Computed values

compound; space group; case; experimental value; method; remark; result
MoV4; R-3m; at 16 GPa; -; r²SCAN; -; calculated VBM–CBM gap 0.0 eV
SiCN2; Pmn21; -; -; r²SCAN; -; "theoretical density 3.165 g/cm^3; average nearest-neighbour interatomic distance 1.537 Å; a-axis lattice constant 2.633 Å; unit-cell edge length b 4.428 Å; c-axis length 6.129 Å; mean bond length at the C site for 4-fold coordination 1.622 Å"
B2GaP2Sb; P3m1; -; -; r²SCAN; without LO-TO splitting; highest phonon wavenumber at q = 0 (without LO–TO splitting) 723 cm-1
beryllium peroxide (BeO2); Pa-3; -; -; GGA-PBEsol; -; static dielectric constant 14
Sn4GePb3; Pmm2; -; -; PET-OMat-S (machine-learned potential); without LO-TO splitting; highest phonon wavenumber at q = 0 (without LO–TO splitting) 181 cm-1
AlBaGe2In; P3m1; -; -; WC; -; DOS within ~0.2 eV of EF 0.149 states/eV per atom
Ti2SnN; P63/mmc; -; -; r²SCAN; -; calculated VBM–CBM gap 0.0 eV
Ti2Co; I4/mmm; at 2 GPa; -; HISS; -; min. optical phonon freq. at Γ (imag. as negative) 242.3 cm-1
AlCoCu; I4mm; uniaxial [110] strain of -2.4%; -; r²SCAN; -; "a-axis lattice constant 2.797 Å; c-axis length 8.800 Å; theoretical density 7.213 g/cm^3; average nearest-neighbour interatomic distance 2.408 Å; distance from copper to the closest atom in its first coordination shell 2.463 Å; longest center-to-vertex distance in the Cu coordination polyhedron 2.907 Å"
CaTe; P63/mmc; -; CaTe (Fm-3m): volume 31.93 Å³/atom (diffraction); r²SCAN; -; atomic volume 33 A^3/atom
Al3As5BGa; R3m; biaxial ε∥ = -0.75%, (0001) plane; -; AM05; -; calculated VBM–CBM gap 0.3 eV
Cd3Se2Te3Zn2; R3m; biaxial ε∥ = -1.5%, (0001) plane; -; PET-OMat-S (machine-learned potential); without LO-TO splitting; highest phonon wavenumber at q = 0 (without LO–TO splitting) 208 cm-1